{"formula": "Co3GeMoSi3", "sg": "No. 146", "case": "6 GPa", "xc": "DFT (PBE)", "computed electronic band gap [eV]": 0.00}
{"formula": "AlAs6Ga5", "sg": "No. 157", "xc": "SCAN", "computed electronic band gap [eV]": 0.86}
{"formula": "Pb7SSe3Te3", "sg": "No. 8", "xc": "DFT-LDA", "computed electronic band gap [eV]": 0.17}
{"formula": "alpha-N4Si3", "sg": "No. 159", "case": "(11-20) plane strained biaxially by +2.4%, remaining dimensions unchanged", "xc": "GFN1-xTB (tight binding)", "computed electronic band gap [eV]": 4.96, "lab value": "unstrained N4Si3 (P31c): optical gap 5.6 eV (powder, diffuse reflectance edge)"}